crystal	symmetry	case	theory	remark	result	measured
ordered ZnS0.8Se0.2	R3m	ε_[1-100] = -0.5%, uniaxial	DFT (PBEsol)	-	mean electron mass 0.16 electron masses	-
CdSc2Te4	I-4	-	DFT (PBE)	-	energy of formation -0.8 eV per atom	-
KNbO3	Pm-3m	-2% biaxial strain in the (001) plane	LAK	-	energy relative to the unstrained cell 16.72 meV/atom; mean in-plane stress, positive in tension -10.20 GPa	-
ordered ZnS0.1Se0.8Te0.1	Cm	(001) in-plane biaxial strain of -2%	DFT (PBEsol)	-	mean electron mass 0.10 electron masses	-
InAlO3	R3c	-	WC	-	mean electron mass 0.28 electron masses	-
ZnP4	P21/c	on the lattice of CdP4	HSE06 hybrid DFT	-	computed band gap 1.2 eV	-
ZrSiO4	F-43m	-	DFT (PBEsol)	-	volume 23 Å³ per atom	ZrSiO4 (I41/amd): volume 10.94 Å³/atom (diffraction)
LuSi2NbO8	I-4m2	+3% biaxial strain parallel to (001), zero out-of-plane strain	DFT-LDA	-	computed smallest direct gap 2.761 eV	-
ordered Na0.5Li0.5NbO3	R3	-	vdW-DF-C09	-	mean electron mass 1.51 electron masses	-
YSc2InN4	I-4m2	-	DFT (PBE)	-	computed smallest direct gap 0.784 eV	-
PbZnBiBr	P-6m2	-	DFT-LDA	doubtful: it includes the strain energy of another functional's geometry	energy of formation -0.3 eV per atom	-
ordered GaP0.6As0.4	R3m	-	vdW-DF-C09	-	hole mass (harmonic mean over directions) 0.148 m_e	-
CsCaBr3	P63/mmc	-	HSE06@PBE	-	computed band gap 5.6 eV	-
In2GaSc3S9	-	two-dimensional crystal	DFT (PBEsol)	-	computed band gap 1.8 eV	-
La4CuFeO8	Cmmm	-	r2SCAN meta-GGA	-	net moment 0.2 μB per atom	-
cinnabar-type HgTe	-	-	DFT (PBE)	without LO-TO splitting	top optical phonon 169 cm⁻¹	HgTe (zinc blende, F-43m): highest zone-centre phonon 116 cm⁻¹ (film, 1.5 K, resonant Raman scattering)
Re3As2S3	P-62m	in the unit cell of Re3P2S3	DFT (PBEsol)	-	density of states within about 0.2 eV of the Fermi level 0.638 states/eV per atom	-
TaNbCN	R3m	-	DFT (PBEsol)	-	energy of formation -0.9 eV per atom	-
Fe3Ni5Zn2	P4/mmm	-	PET-OMat-S (machine-learned potential)	without LO-TO splitting	top optical phonon 279 cm⁻¹	-
PtCo3SiS2	R-3m	at 5 gigapascals	DFT (PBE)	-	density of states within about 0.2 eV of the Fermi level 0.773 states/eV per atom; spin polarisation near the Fermi level 11.52 %; largest spin moment on one atom 0.669 μB	-
Pt2MnGa	Fm-3m	-	DFT (PBEsol)	-	density 14.82 g/cm³; mean distance to the nearest neighbour 2.656 Å; lattice constant a 6.134 Å; mean distance from the Pt site to its 8 nearest neighbours 2.656 Å	a = 6.16 Å (L21, 298 K)
InGa3AlSb5	R3m	+1% biaxial strain in the (0001) plane	PET-OMAD-S+D3(BJ) (machine-learned potential)	-	energy relative to the unstrained cell 1.835 meV/atom; mean in-plane stress, positive in tension 1.014 GPa	-
cubic perovskite LaAlO3	-	(001) in-plane biaxial strain of +1.5%	HSE06@PBE	-	computed band gap 4.9 eV	unstrained LaAlO3 (perovskite, R-3c): band gap 5.6 eV
TaS4	P4/mcc	-	PET-OMAD-S (machine-learned potential)	without LO-TO splitting	top optical phonon 385 cm⁻¹	-
ZrWSiN	R3m	-	DFT-LDA	-	lowest optical phonon at the zone centre (negative if imaginary) 142.6 cm⁻¹	-
Hf2ZrCN2	C2/m	C2/m ordering	r²SCAN+rVV10	doubtful: it includes the strain energy of another functional's geometry	energy relative to the Imm2 order -0.120 meV/atom	-
ordered Mg0.25Cd0.25Zn0.5O	Amm2	ε_[010] = +1.6%, uniaxial	r2SCAN meta-GGA	-	mean electron mass 0.23 electron masses	-
AuSnTeSe	R3m	-	DFT (PBE)	-	lowest optical phonon at the zone centre (negative if imaginary) 70.87 cm⁻¹	-
W2MoNbS8	P-6m2	-	PBE+D3(BJ)	-	volume 18 Å³ per atom	-
ordered Si0.5Ge0.5	R-3m	(11-20) in-plane biaxial strain of -1%	Tersoff (force field)	-	volume 21 Å³ per atom	-
ordered Cd0.5Zn0.5In2O4	F-43m	-	PBE0@PBE	-	computed smallest direct gap 3.440 eV	-
ordered Mg0.75Zn0.25O	Pm-3m	-	SevenNet-l3i5+D3(BJ) (machine-learned potential)	-	energy relative to the R-3m structure -3.27 meV/atom	-